First-principles data

| formula | symmetry | system | functional | remark | result | experiment |
|---|---|---|---|---|---|---|
| CsCl-type RhAl | - | - | HSE03 | - | density of states within about 0.2 eV of the Fermi energy 0.193 states/eV per atom; average electron speed at the Fermi level 7.412 10⁵ m/s | - |
| Ga2BNSb2 | Imm2 | - | HSE | - | lowest Γ-point phonon frequency excluding acoustic modes (imaginary reported as negative) 43.43 cm-1 | - |
| Hf2VMo2 | R-3m | +3.6% uniaxial deformation along [11-20] | HSE | - | lowest Γ-point phonon frequency excluding acoustic modes (imaginary reported as negative) 114.7 cm-1 | - |
| GeO2 | P1 | - | GGA-PBEsol | - | mean atomic volume 20 Å³/atom | GeO2 (P42/mnm): volume = 9.20 Å³/atom (diffraction) |
| NbVAl | Imma | - | MS-PBEl | doubtful: it includes the strain energy of another functional's geometry | formation energy -0.2 eV atom⁻¹ | - |
| CsHSe | P2_1/m | - | MACE-MPA-0 (machine-learned potential) | doubtful: it relaxed to a cell whose proportions differ from the given one's by over 8% | formation energy -0.8 eV atom⁻¹ | CsHSe (Pm-3m): formation enthalpy = -36.7 kcal/mol (298 K) |
| SrAuP | P-6m2 | - | r²SCAN | - | mean atomic volume 23 Å³/atom | - |
| TiPdNiGa | F-43m | - | OFR2 | - | formation energy -0.6 eV atom⁻¹ | - |
| BaHgAsH | P4/nmm | - | r²SCAN | without LO-TO splitting | highest Γ-point phonon frequency 772 cm-1 | - |
| Mg6Zn2N | P4/mmm | - | HSE | - | density of states within about 0.2 eV of the Fermi energy 0.243 states/eV per atom | - |
| Cs3RbPd2Te2Se2 | P1 | - | GGA-PBEsol | - | bulk modulus K 25 GPa | - |
| RuNiZn2 | P4/mmm | - | r²SCAN | without LO-TO splitting | highest Γ-point phonon frequency 247 cm-1 | - |
| Zn2GeSiN4 | I-4 | (001) in-plane biaxial strain of -2% | EV93 | - | theoretical E_g^dir 2.951 eV | - |
| VPbO2 | R-3m | +2% uniaxial deformation along [1-100] | r²SCAN | - | density of states within about 0.2 eV of the Fermi energy 0.453 states/eV per atom; average electron speed at the Fermi level 3.533 10⁵ m/s; spin polarization near the Fermi level 84.05 %; maximum site-projected spin moment 1.598 μ_B; axial stress under uniaxial loading (tensile positive) -2.282 GPa | - |
| La2LuAlS6 | R3 | - | GGA-PBEsol | without LO-TO splitting | highest Γ-point phonon frequency 368 cm-1 | - |
| LaRh2Si2N | I4/mmm | +3% biaxial strain in the (100) plane | HISS | without LO-TO splitting | highest Γ-point phonon frequency 898 cm-1 | - |
| InAl2P3 | P3m1 | 3 GPa | PET-OMAD-S (machine-learned potential) | - | average lattice thermal conductivity at 300 K 27.30 W/(m K); basal-plane (⊥ c) lattice thermal conductivity at T = 300 K 32.55 W/(m K); phonon thermal conductivity along the c-axis at 300 K 16.79 W/(m K); direction-averaged lattice contribution to the thermal conductivity at 300 K with every element isotopically pure 27.34 W/(m K) | - |
| K2Li2SrP2 | R-3m | - | GGA-PBEsol | - | bulk modulus K 9 GPa | - |
| Ti2Au3Ag | P4mm | - | PET-OMat-S (machine-learned potential) | - | bulk modulus K 139 GPa | - |
| chalcopyrite-type ZnGeP2 | - | (001) in-plane biaxial strain of +1.2% | GGA-PBEsol | - | mean atomic volume 20 Å³/atom | unstrained ZnGeP2 (I-42d): volume = 20.05 Å³/atom (diffraction) |
| Al2PbBr6 | R3 | - | HSE06+D3 | - | theoretical bandgap 3.3 eV | - |
| YScAlN3 | P3m1 | +0.8% uniaxial deformation along [1-100] | N12 | - | theoretical E_g^dir 1.380 eV | - |
| Hf3Ti6CN2 | C2/m | - | PET-OMat-S (machine-learned potential) | - | bulk modulus K 134 GPa | - |
| zinc-blende SiGe | - | +3.6% uniaxial deformation along [001] | r²SCAN | - | mean atomic volume 22 Å³/atom | - |
| MgCdSi2P4 | I-4 | - | GGA-PBEsol | without LO-TO splitting | highest Γ-point phonon frequency 477 cm-1 | - |
| BAl4As4Sb | I-4m2 | +1.5% shear strain between [100] and [001] | PET-OMAD-S+D3(BJ) (machine-learned potential) | - | strain energy per atom 0.677 meV/atom; τ 0.685 GPa | - |
| Li2CaMgBr4Cl2 | P1 | - | r²SCAN | - | average distance from Br to its 4 nearest neighbors 2.764 Å | - |
| Zr2GeC | R-3m | - | PET-MAD-S 1.6 (machine-learned potential) | - | C44 62.58 GPa; polycrystalline Poisson's ratio ν (Hill average) 0.321; longitudinal acoustic velocity (polycrystalline average) 5.886 km s⁻¹; v_t (polycrystal) 3.025 km s⁻¹; θ_D from the mean sound velocity 395.7 K | - |
| ScCdGa | P-6m2 | using the ScAgGa cell parameters | HSE | - | theoretical bandgap 0.0 eV | - |
| La2Au4Zn2GaSn | C222 | - | r²SCAN | - | formation energy -0.7 eV atom⁻¹ | - |
| Zn4SeS3F4 | P1 | - | GGA-PBEsol | - | v_t (polycrystal) 1.675 km s⁻¹; θ_D from the mean sound velocity 203.1 K | - |
| Mg3ZnO4 | P3m1 | +1% uniaxial deformation along [0001] | PBEsol0 | - | theoretical E_g^dir 4.425 eV | - |